First-principles data

Mg₂SnSiN₄ in I4̄2m, pressurized to 20 GPa by r2SCAN -> unit-cell parameter a 4.374 Å, lattice constant c 9.138 Å, mass density 4.777 g/cc, mean NN distance 1.826 Å, minimum distance from Si to its nearest neighbors 1.722 Å, longest Si bond length in the first coordination shell 1.722 Å
VSTe in P3m1 by HSE06+D3(BJ) (remark: doubtful) -> bulk modulus K 42 GPa
CdBePH in P3m1 by PET-OMAD-S (machine-learned potential) -> lowest optical-branch frequency at the BZ center (negative for an imaginary mode) 82.38 1/cm
scheelite-type lutetium vanadate, (110) biaxial strain, ε = +1% by r2SCAN+D3(BJ)-ATM -> calculated Eg (direct) 2.897 eV [measured: unstrained LuVO4 (I41/amd): band gap 3.87 eV (luminescence excitation spectra)]
SiC₃O₈ in C2 by PBEsol -> polycrystalline longitudinal sound velocity 8.245 km s⁻¹, polycrystalline transverse sound velocity 5.412 km s⁻¹, Debye characteristic temperature from elastic data 859.2 K
stannite-type Cu₂HgSiTe₄, (110) biaxial strain, ε = +2% by r2SCAN -> E_strained − E_unstrained 6.764 meV atom⁻¹, mean in-plane stress σ∥ (positive = tensile) 1.898 GPa
AlB₂P₂Sb in P3m1 by PBEsol -> atomic volume 17 Å^3/atom
Sc₄Ga₃N₇ in R3m by HSE12s -> average electron effective mass 0.46 mₑ
CsCaInBr₂Cl₄ in C2 by PBEsol -> bulk modulus K 13 GPa
MgScAu2 in Fm-3m by SevenNet-l3i5 (machine-learned potential) -> E_form -0.8 eV per atom
Nb₅Pb₃ in Cmmm by PET-MAD-S 1.6 (machine-learned potential) -> atomic volume 20 Å^3/atom
CsCl-type RhIn in Pm3̄m, (001) biaxial strain, ε = -2% by PBEsol (remark: without LO-TO splitting) -> highest optical phonon frequency at Γ 185 1/cm
Bi₂ScAlO₆ in R3 by HSE06+BSE -> BSE refractive index at 589 nm 2.596
Au₃Ag₄ in Immm by EAM (force field) -> lowest optical-branch frequency at the BZ center (negative for an imaginary mode) 34.82 1/cm
CaSe₂ in C2/c by AFQMC -> cohesion energy 3.798 eV per atom
BaSr3Cd4In4 in Pm by PBEsol -> Debye characteristic temperature from elastic data 206.8 K
Zn₂SiO₄ (zinc orthosilicate) in I4̄2m by r2SCAN -> average electron effective mass 0.37 mₑ
NbNi₂Cu in P4/mmm, at the lattice parameters of NbIr₂Cu by r2SCAN -> mean NN distance 2.691 Å, average distance from the Ni site to its 12 nearest neighbors 2.733 Å
wolframite-type magnesium molybdate by PBEsol -> bulk modulus K 137 GPa
LiScAuAl in F4̄3m by HSE12s -> lowest optical-branch frequency at the BZ center (negative for an imaginary mode) 175.2 1/cm
Ca3PBrI2 in Pm, on the lattice of Cd3PBrI2 by r2SCAN -> mean NN distance 2.746 Å, mean first-shell distance ⟨R⟩ for the Ca site 2.807 Å
Ga₃AlP₄ in P4̄m2, (001) biaxial strain, ε = +1.5% by r2SCAN -> out-of-plane strain ε⊥ for the (001) orientation -1.333 %
AlH₃ (aluminum trihydride) in Immm by r2SCAN+D3(BJ) -> atomic volume 9 Å^3/atom [measured: AlH3 (Pnnm): volume 9.52 Å³/atom (293 K, diffraction)]
HfZrSn in I4mm, on the lattice of HfNbSn by WC -> density of states N(E) averaged over approximately EF ± 0.2 eV 0.651 states/eV per atom, average vF 3.008 10⁵ m/s
Hf₂RuRh in Fm3̄m, at the lattice parameters of Ti₂RuRh by r2SCAN -> calculated band gap 0.0 eV
cassiterite (tin(IV) oxide), [110] axis strained uniaxially by -1.5% by HSE06 -> calculated band gap 2.9 eV [measured: unstrained SnO2 (P42/mnm): band gap 3.6 eV (300 K, optical)]
Ti₂S in P6₃/mmc by LDA -> density of states N(E) averaged over approximately EF ± 0.2 eV 0.674 states/eV per atom
Pt4NbV3 in I4/mmm by SevenNet-0 (machine-learned potential) -> shear modulus (VRH average) 43.91 GPa, E_VRH 124.4 GPa, C11 257.3 GPa, C12 241.4 GPa, C13 228.8 GPa, C33 366.6 GPa
ScAgIn in Amm2 by r2SCAN -> atomic volume 21 Å^3/atom
Cu2ScAlSe4 in I-42m by evGW@r2SCAN -> calculated Eg (direct) 2.823 eV
MgCd₂AsClI₂ in Pm by HSE06 -> atomic volume 35 Å^3/atom
LiLu₂RuO₆ in P2₁/c by PBEsol+SOC -> maximum local spin moment 1.895 μB, maximum on-site orbital magnetic moment (absolute value) 0.024 μB